When K2NaP (Cmcm, orthorhombic) is calculated with HSE06, the calculated bandgap energy is 0.8 eV.
We ran HSE06 on KSr3SiCl3 (Pm-3m, cubic) and found that its calculated bandgap energy is 0.6 eV.
When CsRbCu2O2 (Amm2) is calculated with r2SCAN+rVV10, the density is 4.33 g/cm^3 and the cohesive energy is 3.66 eV/atom.
We ran GW (G0W0@r2SCAN) on Ra2IBrF2 (P4mm, tetragonal) (start: r²SCAN) and found that its calculated bandgap energy is 6.8 eV.
When NaAuCd4As2 (R-3m, rhombohedral) is calculated with PBEsol, the minimum eigenvalue of the electron-phonon resistivity tensor ρ_e-ph at 300 K is 12.49 μΩ-cm, the electrical resistivity anisotropy ratio (max/min) is 28.29 and the ρ(300 K) for 8 nm × 8 nm wire is 30.5 μΩ-cm.
We ran r2SCAN on Tm2AlGe2 (P4/mbm) and found that its E_f is -0.8 eV/atom.
We ran r2SCAN on Ba2NiSi (Pbcm, orthorhombic) and found that its E_f is -0.3 eV/atom.
When selenium dioxide (SeO2) (Pbca, orthorhombic) is calculated with r2SCAN+rVV10, the density is 4.38 g/cm^3 and the cohesive energy is 3.50 eV/atom. Experimentally, SeO2 (selenolite, tetragonal, P42/mbc) has a density of 4.161 g/cm³ (299 K, X-ray diffraction).
When Ti2BC (P-3m1, trigonal) is calculated with r2SCAN, the calculated bandgap energy is 0.0 eV.
We ran r2SCAN on IrCuSnSb (P3m1, trigonal) and found that its total magnetic moment per atom is 0.0 μB per atom.
When K3Zn2GeAs3 (P3m1, trigonal) is calculated with r2SCAN, the E_f is -0.5 eV/atom.
We ran HSE06 on boron oxide (B2O3) (C2, monoclinic) and found that its calculated E_g (direct) is 8.28 eV.
When Nb3Bi2 (I4/mmm, tetragonal) is calculated with PBEsol with the coupling to phonons, the Sommerfeld coefficient is 11.29 mJ/(mol K²).
We ran r2SCAN+rVV10 on LiCaBi2I (P4/nmm, tetragonal) and found that its hyperbolic window width ΔE is 1.22 eV, its chroma √(a*² + b*²) is 18, its CIE L* is 81, its CIELAB a* is 1, its CIELAB b* is 18 and its lowest plasma energy ħω_p over all polarisations is 0.42 eV.
When potassium lanthanum sulfide (KLaS2) (R-3m, rhombohedral) is calculated with r2SCAN+rVV10, the static ε_r is 12.
When RbZn(NO2)3 (R3, rhombohedral) is calculated with r2SCAN, the total magnetic moment per atom is 0.0 μB per atom.
We ran r2SCAN+D4 on NBrO3 (C2, monoclinic) and found that its bromine-79 nuclear quadrupole resonance (NQR) frequency is 556.22 MHz.
We ran r2SCAN on HfTaB2P (P3m1) and found that its smallest principal plasma frequency is 1.94 eV, its largest principal plasma frequency is 2.37 eV, its root mean square Fermi velocity is 4.21 10⁵ m/s, its resistivity scaling figure of merit ρ_0 × λ is 45.2 10⁻¹⁶ Ω m², its best-axis ρλ product is 40.2 10⁻¹⁶ Ω m² and its highest ρλ among the transport axes is 60.2 10⁻¹⁶ Ω m².
We ran r2SCAN+rVV10 on Ca2InN (Cmcm, orthorhombic) and found that its average volume per atom is 22 Å^3/atom. Measurements on Ca2InN (Cmcm) find a volume of 22.16 Å³/atom (diffraction).
We ran r2SCAN, for the best-conducting or the mean polarisation on thorium dicarbide (ThC2) (I4/mmm, tetragonal) and found that its lowest plasmon energy for the most conductive or the average polarisation is 3.20 eV.
We ran r2SCAN on MgCuSn (P42/mmc, tetragonal) and found that its average volume per atom is 20 Å^3/atom. In the lab, MgCuSn (F-43m) shows a volume of 20.09 Å³/atom (diffraction).
When TlNbO3 (Fd-3m) is calculated with r2SCAN, the max(⟨m_e*⟩, ⟨m_h*⟩) is 1.07 m_0.
We ran r2SCAN on Pd2AuBi (Fm-3m) and found that its average volume per atom is 18 Å^3/atom.
We ran r2SCAN+rVV10 on LiCaBiTe (P4/nmm, tetragonal) and found that its lowest plasma energy ħω_p over all polarisations is 0.18 eV, its solar absorptance α_s (flat surface) is 47 %, its −ε′/ε″ (633 nm) is 0.00 and its reflectivity at 633 nm is 49 %.